Computed values

[DFT-LDA] Si₂GeSSe₅ [P3m1, No. 156]: energy of formation = -0.32 eV per atom
[DFT (PBEsol)] Ga₂SbB₂P₅ [Cm, No. 8], lattice parameters set to Ga₂AlB₂P₅ values: lowest optical phonon at the zone centre (negative if imaginary) = 39.78 cm⁻¹
[DFT-LDA] Be₃CdS₃Se [Pmm2, No. 25]: calculated smallest direct gap = 2.511 eV
[HSE06 hybrid DFT] CdCu₂GeSe₂S₂ [P1, No. 1] (remark: without LO-TO splitting): top optical phonon = 360 cm⁻¹
[DFT (PBEsol)] La3ScS6 [P3m1]: hole mass (harmonic mean over directions) = 0.561 m_e, shear modulus (Hill average) = 15.86 GPa, Young's modulus (Hill average) = 44.08 GPa, elastic constant C11 = 97.88 GPa, elastic constant C12 = 73.68 GPa
[HSE12s] Sn₂Ru₂LaCa [P4mm, No. 99]: bulk modulus = 71 GPa
[r2SCAN meta-GGA] BaAl2S4 [I422]: volume = 25.7 Å³ per atom
[TM] Mo₃TaNb₂ [P4mm, No. 99]: energy of formation = -0.12 eV per atom
[PBEsol+DMFT] D022 Pt₃V [I4/mmm, No. 139], uniaxially strained by +0.75% along [110]: largest lasting moment of a d shell in the paramagnet = 0.668 μB, largest instantaneous moment of a d shell = 1.980 μB, mass enhancement of the quasiparticles = 1.399
[r2SCAN+rVV10] BiCrO₄ [C2/c, No. 15]: net moment = 0.17 μB per atom
[SevenNet-0 (machine-learned potential)] PdCo₂Si₂ [P4/mbm, No. 127]: energy of formation = -0.56 eV per atom
[r2SCAN+SOC] MoNbTiSi₆ [P2, No. 3]: energy of formation = -0.51 eV per atom
[HSE06 hybrid DFT] Cu₂Mg₂Ca₃As₄ [P3̄m1, No. 164]: volume = 21.5 Å³ per atom
[PBEsol+SOC] CrTiN₂ [P4/mmm, No. 123]: density of states within about 0.4 eV of the Fermi level = 0.451 states/eV per atom, largest spin moment on one atom = 2.415 μB, largest orbital moment on one atom, in size = 0.036 μB
[DFT-LDA] YLiS₂ [I4₁/amd, No. 141] (remark: without LO-TO splitting): top optical phonon = 301 cm⁻¹
[PET-MAD-S 1.6 (machine-learned potential)] Sr₆STeSe₄ [C2/m, No. 12]: lowest optical phonon at the zone centre (negative if imaginary) = 80.25 cm⁻¹
[DFT-LDA] GeSi₃ [P4̄m2, No. 115], P = 3 GPa: volume = 19.8 Å³ per atom
[PET-MAD-S 1.6 (machine-learned potential)] In₄Sb₃P [Cm, No. 8]: elastic Debye temperature = 204.8 K
[PET-OMAD-S (machine-learned potential)] L12 NbRu3 [Pm-3m], +2% uniaxial strain along [001]: lowest optical phonon at the zone centre (negative if imaginary) = 142.4 cm⁻¹
[DFT (PBEsol)] AlCdSiN₃ [P2₁, No. 4]: lowest optical phonon at the zone centre (negative if imaginary) = 110.7 cm⁻¹
[DFT (PBEsol)] Mg₄Hg₂SeTe₅ [P3m1, No. 156], uniaxially strained by -1.6% along [112̄0]: volume = 32.6 Å³ per atom
[ωB97X] Li₂O [P4₂/mnm, No. 136]: volume = 9.5 Å³ per atom [experiment: Li2O (Fm-3m): volume 8.18 Å³/atom (diffraction)]
[MS2] PdNiCaSi₂ [I4̄m2, No. 119]: density of states within about 0.2 eV of the Fermi level = 0.551 states/eV per atom
[MACE-MPA-0 (machine-learned potential)] Co₂LuGe₂ [I4/mmm, No. 139], uniaxially strained by -1.5% along [001]: lowest optical phonon at the zone centre (negative if imaginary) = 74.96 cm⁻¹
[PET-MAD-S 1.6 (machine-learned potential)] SiC [Imm2]: lowest optical phonon at the zone centre (negative if imaginary) = 333.3 cm⁻¹
[SCAN] GaAl₂MoSc₂ [C2/m, No. 12] (remark: doubtful: it includes the strain energy of another functional's geometry): energy of formation = -0.50 eV per atom
[r2SCAN meta-GGA] CuCo₂MnN [P4/mmm, No. 123]: lattice constant a = 3.727 Å, lattice constant c = 3.889 Å, density = 7.695 g/cm³, mean distance to the nearest neighbour = 2.034 Å
[r2SCAN+SOC] MgPt5P [P4/mmm]: volume = 15.2 Å³ per atom
[TPSS] B2 FeSi, +2% equibiaxial strain in (110): volume = 10.5 Å³ per atom
[r2SCAN meta-GGA] Mo₂TiN [P4/nmm, No. 129]: energy of formation = -0.87 eV per atom
[r2SCAN meta-GGA] Al₂Mg₃Se₆ [R3, No. 146]: energy of formation = -1.24 eV per atom
[HSE06 hybrid DFT] SrHgO2 [P63/mmc]: calculated smallest direct gap = 4.024 eV